First-principles data

LiIn2SbN4 in Pmn21 by r²SCAN+rVV10 -> volume 14 Å³/atom
double perovskite Ba2YSbO6 in Fm-3m, cubic by DFT-r2SCAN -> volume 15 Å³/atom
Ag12Mo4O17 in P2/m, monoclinic by DFT-r2SCAN -> volume 15 Å³/atom
BeTe in P4_2/mnm, tetragonal by r²SCAN+rVV10 -> volume 24 Å³/atom
CsSc13Hf6S32 in P2/m by r²SCAN+rVV10 -> volume 26 Å³/atom
Nb3Ir5 in Fmm2, orthorhombic by DFT-r2SCAN -> volume 15 Å³/atom
Cs2GaAlTe4 in C2, monoclinic by HSEsol -> volume 40 Å³/atom
PdSb18Te9 in P2/m, monoclinic by r²SCAN+rVV10 -> volume 31 Å³/atom
Hf3AlN in Cmcm by DFT-r2SCAN -> volume 17 Å³/atom
Ni3CuO in Pm-3m, cubic by DFT-r2SCAN -> volume 10 Å³/atom
Cu2Ga2W3MoO16 in Pc, monoclinic by DFT-HSE06 -> volume 11 Å³/atom
Zn4Se3S in R3m, rhombohedral by DFT-r2SCAN -> volume 22 Å³/atom
Li48AgO22N in Pm, monoclinic, NM calculation by DFT-r2SCAN -> volume 8 Å³/atom
CrUO4 in Pbcn by r²SCAN+U -> volume 12 Å³/atom; vs measured: volume = 12.09 Å³/atom (diffraction)
CaFeSiO5 in C2/c, monoclinic by DFT-r2SCAN -> volume 11 Å³/atom
Ta7CuC8 in Fm-3m, no spin by DFT-r2SCAN -> volume 11 Å³/atom
Ni4TaW3O16 in P2, monoclinic by DFT-r2SCAN -> volume 11 Å³/atom
Cd5Se4S in P3m1, trigonal by r²SCAN+rVV10 -> volume 28 Å³/atom
BaMgO2 in Cmcm, orthorhombic by DFT-r2SCAN -> volume 16 Å³/atom
LiCuSiS3 in Cc, monoclinic by r²SCAN+rVV10 -> volume 18 Å³/atom
PbScS2 in R-3m, rhombohedral by DFT-r2SCAN -> volume 23 Å³/atom
N-Nb2O5 by rev-vdW-DF2 -> volume 14 Å³/atom; vs measured: Nb2O5 (C2/c): volume = 11.91 Å³/atom (diffraction)
GeNF in P-3m1, trigonal by vdW-DF-cx -> volume 14 Å³/atom
BaLu2O4 in Cmcm, orthorhombic by DFT-HSE06 -> volume 15 Å³/atom